Calculated properties

At the DFT (PBEsol) level, the (11-20) surface of CaLaAsSe (R3m) (6.4 Å film) shows a computed band gap of 0.28 eV. According to DFT (PBEsol), WPt3Cu2 (P4/mmm) has a density of states within about 0.4 eV of the Fermi level of 0.611 states/eV per atom. According to HISS, a film, in (10-11) orientation, of Cr8 Ru5 (t ≈ 8 Å, outermost Cr atoms replaced with Ta) has a work function of 4.15 eV. At the SCAN+rVV10 level, tetragonal Co1 P1 Ta4 (I422, no. 97) shows a density of states within about 0.4 eV of the Fermi level of 0.594 states/eV per atom. At the HSE06+D3 level, a nanosheet of monoclinic I2 Se2 Zr1 (C2/m, no. 12) (2 ML) shows a mean distance to the nearest neighbour of 2.649 Å, a height between the outermost atoms of 11.46 Å and a mean spacing of the layers of 7.202 Å. According to rVV10, a neutral missing Pt atom (VPt) in trigonal Pt1 S4 Se4 Sn3 (P3m1, no. 156) (48-atom supercell, referenced to the pure elements) has a formation energy of 4.10 eV. In experiments on Cu3AsS4 (Pmn21), the band gap is 1.24 eV. According to Hartree-Fock, enargite Cu3AsS4 (remark: doubtful) has a computed widest gap near the Fermi level of 9.165 eV. Experiment gives undoped Zn2TiO4 (cubic inverse spinel, Fd-3m) an optical gap of 3.56 eV (direct Tauc plot, phase assigned within multiphase powder, diffuse reflectance Tauc plot). At the PBEsol+U level, Li substituting for Zn (LiZn) (4-fold site) in orthorhombic zinc orthotitanate (Imma, no. 74) (on 1 of 8 sublattice sites) shows a computed widest gap near the Fermi level of 2.120 eV and a computed gap between filled and empty levels of 0.000 eV. At the DFT (PBEsol) level, the tetragonal Au1 Ba1 Co1 P1 (100) surface (P4/nmm, no. 129) (7.6 Å slab) shows a magnetic moment of 0.00 μB/atom. According to DFT (PBEsol), the monoclinic Al2 Ge2 O7 (010) surface (P21/c, no. 14) (4.8 Å slab) has an electron affinity of 4.63 eV. According to BEEF-vdW, a neutral W-on-Te antisite (next to 2 Mo and 1 W) in WMo3Se6Te2 (Pm) (24-atom cell) has a computed widest gap near the Fermi level of 0.393 eV and a computed gap between filled and empty levels of 0.000 eV. At the hybrid DFT (HSE06) level, Na substituting for Hf in HfTiAl2 (P4/mmm) (1 in 8) shows a substitution energy of 2.29 eV.